{"compound": "In2AsSb", "space_group": "P3m1", "method": "rSCAN", "cell volume per atom [Å³ per atom]": 31.6}
{"compound": "SnTi2", "space_group": "P63/mmc, no. 194", "method": "revTPSS", "cell volume per atom [Å³ per atom]": 17.7, "measured": "volume 17.81 Å³/atom (diffraction)"}
{"compound": "TaZrCaKO6", "space_group": "F-43m, no. 216", "system": "at 6 GPa", "method": "DFT-r2SCAN", "cell volume per atom [Å³ per atom]": 13.0}
{"compound": "Ge3Sn", "space_group": "R3m, no. 160", "method": "SevenNet-l3i5 (machine-learned potential)", "cell volume per atom [Å³ per atom]": 26.3}
{"compound": "Zr2PbBaO6", "space_group": "P4/mmm, no. 123", "method": "DFT-PBEsol", "cell volume per atom [Å³ per atom]": 14.4}
{"compound": "Zn4S3O", "space_group": "P3m1, no. 156", "method": "PBE+D3(BJ)", "cell volume per atom [Å³ per atom]": 17.8}
{"compound": "In3PAs2", "space_group": "P3m1", "method": "rSCAN", "cell volume per atom [Å³ per atom]": 27.5}
{"compound": "Zn2CdMg3O6", "space_group": "P3m1, no. 156", "method": "SevenNet-l3i5 (machine-learned potential)", "cell volume per atom [Å³ per atom]": 13.0}
{"compound": "In", "space_group": "Im-3m", "method": "DFT-PBEsol", "cell volume per atom [Å³ per atom]": 25.8, "measured": "In (I4/mmm): volume 26.02 Å³/atom (diffraction)"}
{"compound": "AlGa5As6", "space_group": "Cm, no. 8", "system": "+0.8% uniaxial strain along [001]", "method": "DFT-PBEsol", "cell volume per atom [Å³ per atom]": 23.1}
{"compound": "AlInSb2", "space_group": "R3m, no. 160", "method": "DFT-PBEsol", "cell volume per atom [Å³ per atom]": 31.7}
{"compound": "Zn3MgS4", "space_group": "Pmn21, no. 31", "method": "DFT-PBEsol", "cell volume per atom [Å³ per atom]": 20.0}